Calculated properties

crystal	symmetry	case	theory	remark	atomic volume [Å³/atom]	expt.
trigonal Se	P3121	-	TPSS	-	27.9	volume 27.10 Å³/atom (diffraction)
Mg4GeSiO8	P3m1	-	rigid-ion Morse (force field)	-	11.1	-
Ru2Ni	C2/m	-	DFT (PBEsol)	-	12.5	-
lonsdaleite (carbon)	P63/mmc	ε_biax = +1% in the (0001) plane	DFT (PBE)	-	5.8	unstrained C (P63/mmc): volume 5.66 Å³/atom (diffraction)
cubic lanthanum aluminate	-	-	DFT-LDA	-	10.5	volume 11.08 Å³/atom (diffraction)
Zr5Te2Se2	C2/m	+2% biaxial strain in the (100) plane	DFT (PBE)	-	24.3	-
Cs3Sr	Pm-3m	-	SCAN	-	94.6	-
SiGeC2	P-6m2	ε_biax = -1.5% in the (10-10) plane	rev-vdW-DF2	-	14.7	-
W4MoCAs4	P3m1	-	SCAN	-	14.6	-
Ag3AsSe3	R3c	ε_biax = +0.75% in the (0001) plane	DFT (PBEsol)	-	22.3	unstrained Ag3AsSe3 (R3c): volume 23.06 Å³/atom (diffraction)
bismuth manganite (BiMnO3)	R3m	ε_biax = -3% in the (11-20) plane	PET-OMat-S (machine-learned potential)	-	12.8	-
proustite silver thioarsenite	-	+1.5% [0001] uniaxial strain	SevenNet-l3i5 (machine-learned potential)	doubtful: it relaxed to a cell whose proportions differ from the given one's by over 8%	23.2	unstrained Ag3AsS3 (R3c): volume 20.98 Å³/atom (diffraction)
CdI2-type platinum diselenide	-	-	optB88-vdW	doubtful: it relaxed to a cell whose proportions differ from the given one's by over 8%	22.1	volume 20.18 Å³/atom (diffraction)
indium fluoride (InF3)	Pm-3m	ε_biax = -2% in the (110) plane	DFT-LDA	-	17.0	unstrained InF3 (R-3c): volume 15.19 Å³/atom (diffraction)
Re3MoO12	P4/mmm	-	DFT (PBE)	-	13.5	-
GeTi3O8	P312	-3% [0001] uniaxial strain	PET-OMat-S+D3(BJ) (machine-learned potential)	-	22.1	-
Zr7C3N4	C2/m	+1.6% biaxial strain in the (001) plane	DFT (PBE)	-	12.8	-
face-centered cubic nickel	-	-	revTPSS	-	10.4	volume 10.94 Å³/atom (diffraction)
AgAl5	Pmmn	at 1.5 GPa	r2SCAN meta-GGA	-	16.0	-
TiTaWVC2	Pm	+0.75% uniaxial strain along [100]	MACE-MPA-0 (machine-learned potential)	-	12.7	-
Zr4Ru2N	Fd-3m	at p = 8 GPa	DFT (PBEsol)	-	15.8	-
SrNiBO4	Ccc2	-	PBE+U	-	15.1	-
NbTi3O8	Immm	ε_biax = -0.5% in the (001) plane	PET-OMat-S (machine-learned potential)	-	11.0	-
cubic Laves phase TaCo2	-	+2.4% [001] uniaxial strain	DFT (PBE)	-	12.8	unstrained TaCo2 (Fd-3m): volume 12.59 Å³/atom (diffraction)
monoclinic Gd2O3	C2/m	-	CHGNet 0.3.0 (machine-learned potential)	-	14.8	Gd2O3 (Ia-3): volume 15.70 Å³/atom (diffraction)
HfTi2MoSi4	Pmm2	-	DFT (PBE)	-	15.6	-
Sr2HfSnO6	P4/mmm	at p = 4 GPa	DFT (PBEsol)	-	13.3	-
Sc4AlN5	R-3m	-	MACE-MPA-0 (machine-learned potential)	-	10.9	-
Dy5Co2B6	R-3m	-	DFT (PBE)	-	15.0	-
Li2HgGeO4	C2221	+1.5% [010] uniaxial strain	SevenNet-0+D3(BJ) (machine-learned potential)	-	12.8	-
CoFe	C2/m	-	PW91	-	11.6	CoFe (Pm-3m): volume 11.66 Å³/atom (diffraction)
rhombohedral aluminum carbide	R-3m	ε_biax = -1.5% in the (0001) plane	DFT-LDA	-	10.8	unstrained Al4C3 (R-3m): volume 11.42 Å³/atom (diffraction)